Computed values

compound	space group	functional	volume [Å³/atom]	experiment
LiPbP3O9	P-1, no. 2	HSE06 hybrid DFT	13	volume 12.63 Å³/atom (diffraction)